Computed values

When unstrained SrRuO3 (Pnma) is measured, the volume is 12.08 Å³/atom (diffraction). When SrRuO3 (I4/mcm) (-1.5% biaxial strain in the (001) plane) is calculated with PET-OMat-S (machine-learned potential), the average volume per atom is 12.2 Å³ per atom.